Computed values

1. baryte (BaSO4), (0 0 1)-oriented surface, 7.1 Å thick film: hybrid DFT (HSE06) mean distance to the nearest neighbour 1.685 Å, distance between the film's outermost nuclei 6.343 Å, shortest distance between two atoms 1.447 Å
2. β-Si3N4 (P63/m), neutral Si interstitial, 28-atom cell: mBJ calculated widest gap near the Fermi level 1.841 eV, calculated gap between filled and empty levels 1.840 eV [experimental value: undoped Si3N4 (amorphous): band gap = 5.0 eV (stoichiometric)]
3. orthorhombic Sn3ZnO4 (Amm2), Ga_{Zn} (site 1 of 2), 1 of 4 replaced: DD-r²SCANH calculated widest gap near the Fermi level 1.308 eV, calculated gap between filled and empty levels 1.308 eV, net spin moment of the cell 1 μB, largest spin moment on one atom 0.312 μB
4. rock-salt InTe: MS-PBEl density of states within about 0.4 eV of the Fermi level 0.436 states/eV per atom
5. tetragonal SrInAlTe4 (P4/nbm): r²SCAN+rVV10 calculated band gap 1.12 eV
6. (11-20) trigonal TlCrVI6 surface (P312), 10.6 Å thick film: DFT (PBEsol) electron affinity 5.03 eV
7. monoclinic Bi4Te4SO (P2/m): rev-vdW-DF2 energy of formation -0.37 eV per atom
8. Ta5Mo3 (C2/m), Nb substituting for Ta (site 3 of 3), 1 in 15: r²SCAN+SOC (remark: doubtful: it includes the strain energy of another functional's geometry) substitution energy 0.09 eV
9. orthorhombic Cd2ZnSSe2 (Cmc2_1): DFT (r2SCAN) volume 25.4 Å³ per atom
10. tetragonal NbWMo2Si8 (I4/mmm): hybrid DFT (HSE06) density of states within about 0.4 eV of the Fermi level 0.183 states/eV per atom
11. cubic Hf4Ru7Ge6 (Im-3m): DFT (r2SCAN) (remark: doubtful: the average over energy may be far from the value at the Fermi level itself, and can even change the other way) density of states within about 0.4 eV of the Fermi level 0.463 states/eV per atom
12. IrCo4 (I4/m), (100) surface, 8.4 Å film: DFT (r2SCAN) work function 4.38 eV
13. hexagonal Ti4ZnInN2 (P-6m2), Ti_{In}⁰, 32 atoms per supercell: r²SCAN+D3(BJ) density of states within about 0.4 eV of the Fermi level 0.557 states/eV per atom
14. rhombohedral SrBi2HfO6 (R3), Pb_{Bi} (site 2 of 2), 1 of 6 replaced: revTPSS (remark: doubtful: the moment doesn't fit the electron count, so bands are partly filled on this k-mesh) net spin moment of the cell 0.894 μB, largest spin moment on one atom 0.136 μB
15. fergusonite LaNbO4: DFT (LDA) calculated widest gap near the Fermi level 3.868 eV, calculated gap between filled and empty levels 3.868 eV [experimental value: band gap = 4.35 eV (monoclinic fergusonite, powder, UV-vis diffuse reflectance)]
16. TaVPt6 (Pmm2): PET-OMAD-S (machine-learned potential) volume 14.9 Å³ per atom